Simulation summary

compound; symmetry; system; theory; average volume per atom [Å^3/atom]; observed
Bi1 Ge2 Sb3 Te8; Cm, monoclinic; pressurized to 4 GPa; GGA-PBEsol; 27; -
Al1 Ga4 In1 P6; Cm, monoclinic; +0.5% (100) biaxial strain; PET-OMAD-S (machine-learned potential); 21; -
B2 rubidium bromide; -; -; GGA-PBEsol; 34; RbBr (Fm-3m): volume = 40.65 Å³/atom (diffraction)
Re2 S3 Se1; P-6m2, hexagonal; -; PBE+D3(BJ); 17; -
gallium orthophosphate (GaPO₄); C222₁, orthorhombic; +0.8% [010] uniaxial strain; SevenNet-0 (machine-learned potential); 15; unstrained GaPO4 (C2221): volume = 13.89 Å³/atom (diffraction)
Ge1 Hf5 N8; I-4, tetragonal; -1% (001) biaxial strain; GGA-PBE; 13; -
cadmium telluride (CdTe); -; -1.5% (001) biaxial strain; PBEsol+D3; 32; unstrained CdTe (F-43m): volume = 34.01 Å³/atom (diffraction)
CdI2-type hafnium diselenide; -; -1.6% (0001) biaxial strain; PBE+D3(BJ); 24; -
YScBN3; Imm2; -; GGA-PBEsol; 12; -
Li2BiNbO6; P4/m; at 8 GPa; GGA-PBEsol; 11; -
Ta2O5; Pmm2; -1.6% uniaxial strain along [010]; GGA-PBE; 13; unstrained Ta2O5 (Pmmm): volume = 12.73 Å³/atom (diffraction)
GaInAsBi; R3m; -; PBEsol+D3(BJ); 29; -
HfVSe4; Cmmm; -; GGA-PBEsol; 23; -
Ba3ZrTi2O9; Amm2; -1% uniaxial strain along [100]; GGA-PBE; 14; -
Al1 Ga3 N4; Pm, monoclinic; -; GGA-PBEsol; 11; -
Hf1 O8 Ti1 V2; Cmm2, orthorhombic; -; MACE-MPA-0 (machine-learned potential); 11; -
Pt9 Re1; P-6m2, hexagonal; -; DFT-LDA; 15; -
In1 Li2 Mg1; Fm-3m, cubic; -; PET-MAD-S 1.6 (machine-learned potential); 19; -
GaTa; Cmmm; +3% uniaxial strain along [010]; MACE-MPA-0 (machine-learned potential); 17; -
palladium (Pd); -; -; GGA-PBEsol; 15; volume = 14.75 Å³/atom (diffraction)
C1 Hf2 S2; I4/mmm, tetragonal; -; PBE+D3(BJ); 20; -
CoTe2; Pa-3; -; SevenNet-0 (machine-learned potential); 21; CoTe2 (Pnnm): volume = 21.60 Å³/atom (diffraction)
InGaP2; P3m1; +1% uniaxial strain along [11-20]; PBE+D3(BJ); 23; -
lithium gallium oxide (LiGaO₂); P4₁2₁2, tetragonal; -; MACE-MPA-0 (machine-learned potential); 12; LiGaO2 (Pna21): volume = 10.75 Å³/atom (diffraction)
lutetium disilicide (LuSi₂); P6/mmm, hexagonal; +1% (0001) biaxial strain; GGA-PBE; 19; unstrained LuSi2 (P6/mmm): volume = 16.31 Å³/atom (diffraction)
O8 Si1 Sn3; P2, monoclinic; +3% [100] uniaxial strain; PET-OMat-S (machine-learned potential); 11; -
Ba1 S4 Sc2 Zr1; C2/m, monoclinic; -0.75% (001) biaxial strain; GGA-PBE; 22; -
Ge2 O8 Ti1 Zr1; I-4m2, tetragonal; -; GGA-PBEsol; 11; -
C1 Ge1 Si2; P3m1, trigonal; -; GGA-PBEsol; 15; -
niobium mononitride (NbN); I4₁md, tetragonal; -2% (100) biaxial strain; PET-OMat-S (machine-learned potential); 11; unstrained NbN (Fm-3m): volume = 10.50 Å³/atom (diffraction)
D019 trititanium aluminide; -; +0.5% [0001] uniaxial strain; PET-OMAD-S (machine-learned potential); 16; unstrained Ti3Al (P63/mmc): volume = 16.72 Å³/atom (300 K, diffraction)
Al4 Co3 Cu2 Nb3; C222, orthorhombic; -; GGA-PBEsol; 14; -